Formula & Space group & System & Functional & Remark & Result & observed \\
\hline
Ni$_{2}$CuIn$_{2}$ & P3m1, trigonal & (11$\bar{2}$0) surface, film 8.4 angstroms in thickness & GGA-PBEsol & - & density of states within about 0.2 eV of the Fermi energy 0.628 states/eV per atom & - \\
Pt$_{4}$Au$_{3}$ & R$\bar{3}$m, rhombohedral & point defect Pd$_\text{Pt}$ (site 1 of 2), Pd doping level: 6.25% & r²SCAN & - & density of states within about 0.4 eV of the Fermi energy 0.926 states/eV per atom & - \\
ordered CsNa$_{0.5}$Li$_{1.5}$As & Pm, monoclinic & neutral point defect Na$_\text{As}$ (next to 4 Li and 2 Na), vs. pure elements, 32 atoms/cell & r²SCAN & - & defect formation enthalpy ΔH$_{f}$ 4.31 eV & - \\
La$_{4}$Pd$_{2}$Ag$_{5}$ & P2/m, monoclinic & - & PET-MAD-S 1.6 (machine-learned potential) & - & cell volume per atom 25.1 Å^3/atom & - \\
ordered Al$_{0.5}$In$_{0.5}$B$_{3}$N$_{3}$P & C2, monoclinic & - & SevenNet-0 (machine-learned potential) & doubtful: it includes the strain energy of another functional's geometry & ΔH$_{mix}$ relative to AlB$_{3}$N$_{3}$P (Imm2) and InB$_{3}$N$_{3}$P (Imm2) 39.40 meV atom⁻¹ & - \\
tetragonal WO$_{3}$ & P4/ncc, tetragonal & point defect Ag$_\text{W}$, 1 of 8 replaced & GGA-PBEsol & doubtful & substitution energy 13.29 eV & - \\
BaMg$_{2}$FeH$_{8}$ & P$\bar{3}$m1, trigonal & (10$\bar{1}$0) surface, film 11.7 angstroms in thickness & DFT-LDA & - & ionisation energy 4.09 eV & - \\
ordered Sr$_{0.5}$Ca$_{0.5}$Ga$_{2}$ & F$\bar{4}$3m, cubic & neutral point defect V$_\text{Sr}$, 48 atoms per supercell & PBEsol+D3(BJ) & doubtful & density of states within about 0.4 eV of the Fermi energy 0.550 states/eV per atom & - \\
LuPO4 & P4/nbm & - & GGA-PBEsol & - & formation enthalpy -2.96 eV per atom & LuPO4 (I41/amd): formation enthalpy = -1956 kJ/mol, or -3.378 eV/atom (powder, 298.15 K, oxide-melt solution calorimetry) \\
sudovikovite (PtSe$_{2}$) & - & neutral point defect V$_\text{Pt}$, 27 atoms per supercell & rev-vdW-DF2 & doubtful: the cell, or its vacuum, may be too small for this result & density of states within about 0.4 eV of the Fermi energy 0.313 states/eV per atom & - \\
Co$_{2}$Zn$_{2}$Ga & P4/mbm, tetragonal & (100) surface, film 8.8 angstroms in thickness & HSE & doubtful & electron work function 3.99 eV & - \\
Rb$_{2}$TeBr$_{6}$ & I4/m, tetragonal & (101) surface, film 12.4 angstroms in thickness & HSEsol & - & calculated direct band gap 3.003 eV & - \\
Na$_{10}$Pd$_{5}$S$_{9}$O & Cm, monoclinic & two solute atoms near each other & OFR2 & doubtful: it includes the strain energy of another functional's geometry & defect–defect interaction energy (negative if attractive) -0.290 eV & - \\
Ca$_{2}$HfO$_{4}$ & Pbam, orthorhombic & point defect Zr$_\text{Hf}$, 1 of 4 replaced & GGA-PBEsol & - & substitution energy 0.17 eV & - \\
Co$_{3}$Ni$_{7}$ & C2/m, monoclinic & - & GGA-PBEsol & - & lattice parameter a 12.50 Å; b lattice parameter 3.450 Å; lattice parameter c 4.913 Å & - \\
Ti$_{2}$FePt & P4/mmm, tetragonal & point defect Sc$_\text{Ti}$, 1 of 16 replaced & r²SCAN & - & lattice parameter a 2.886 Å; lattice parameter c 6.823 Å; average distance from the dopant site to its 13 nearest neighbors 2.815 Å; ΔV/V (per-atom volumes) 0.929 % & - \\
Mg$_{6}$Pt$_{2}$Ag & P$\bar{3}$m1, trigonal & (10$\bar{1}$1) surface, film 10.8 angstroms in thickness & r²SCAN & - & average nearest-neighbor distance ⟨d$_{NN}$⟩ 2.709 Å; film thickness (nucleus to nucleus) 10.27 Å; minimum distance between any two atoms 2.644 Å & - \\
ordered Ga$_{2}$Si$_{0.5}$Ge$_{0.5}$Se & I$\bar{4}$, tetragonal & - & vdW-DF3-opt1 & - & cell volume per atom 23.3 Å^3/atom & - \\
MgNiIn & Pnma, orthorhombic & (010) surface, film 10.7 angstroms in thickness & r²SCAN & - & electron work function 4.00 eV & - \\
SrRuIrO$_{6}$ & P312, trigonal & neutral point defect H$_\text{i}$, 27 atoms per supercell & r²SCAN & doubtful & largest atomic shift in the host crystal 0.226 Å & - \\
Sc$_{3}$Pd$_{2}$Cu & P$\bar{3}$m1, trigonal & (10$\bar{1}$0) surface, film 11.9 angstroms in thickness & MACE-MPA-0 (machine-learned potential) & - & surface energy per unit area 1.22 J m-2 & - \\
SrAu$_{2}$AgZn$_{2}$ & P$\bar{3}$m1, trigonal & neutral point defect Au$_\text{Ag}$, vs. pure elements, 36 atoms/cell & GGA-PBEsol & - & defect formation enthalpy ΔH$_{f}$ -0.20 eV & - \\
SrCaPb & Pnma & Sn substituting for Pb, 1 in 8 & PET-OMat-S+D3(BJ) (machine-learned potential) & - & substitution energy -0.35 eV & - \\
Mg$_{2}$MnI$_{6}$ & P$\bar{3}$1m, trigonal & - & rVV10 & - & polycrystalline shear modulus in the Voigt-Reuss-Hill approximation 10.45 GPa; VRH-averaged elastic modulus E 26.80 GPa; elastic constant C$_{11}$ 47.58 GPa; elastic constant C$_{12}$ 16.23 GPa; elastic constant C$_{13}$ 9.56 GPa; elastic constant C$_{33}$ 27.45 GPa & - \\
Ca2V2O7 & C2/m & - & HSE & - & lattice parameter a 7.234 Å; b lattice parameter 9.301 Å; lattice parameter c 4.951 Å; crystallographic density D$_{x}$ 3.003 g/cm³; average nearest-neighbor distance ⟨d$_{NN}$⟩ 1.806 Å; lattice angle β of the conventional cell 102.5 degrees & - \\
SrAg$_{2}$GeS$_{4}$ & I222, orthorhombic & (001) surface, film 11.4 angstroms in thickness & HSE & - & calculated band gap 2.08 eV & bulk SrAg2GeS4 (tetragonal Ag2BaGeS4 type, I-42m): band gap = 1.73 eV (powder, diffuse reflectance) \\
Mg$_{6}$Zn$_{2}$S$_{3}$O$_{2}$SeTe$_{2}$ & Pmm2, orthorhombic & - & MS0 & doubtful: it includes the strain energy of another functional's geometry & formation enthalpy -1.26 eV per atom & - \\
Mo6PtGa & Pm-3 & neutral Pt vacancy, 32-atom cell, from the pure elements & WC & doubtful: it includes the strain energy of another functional's geometry & defect formation enthalpy ΔH$_{f}$ 4.27 eV & - \\
PtNi$_{2}$ & - & (001) surface slab, approx. thickness 11 Å, Co instead of the outermost Ni & GGA-PBEsol & - & electron work function 5.31 eV & - \\
MnCu3Te4 & P-43m & - & WC & - & magnetic moment per atom 0.34 μB/atom & - \\
V5CrPd2 & P-4m2 & - & GGA-PBEsol & - & magnetic moment per atom 0.07 μB/atom & - \\
ordered Hg$_{0.5}$Zn$_{0.5}$S & P$\bar{4}$m2, tetragonal & point defect Cl$_\text{S}$, 1 of 16 replaced & HSE & - & calculated largest energy gap near the Fermi level 1.442 eV; calculated HOMO-LUMO gap 0.000 eV & - \\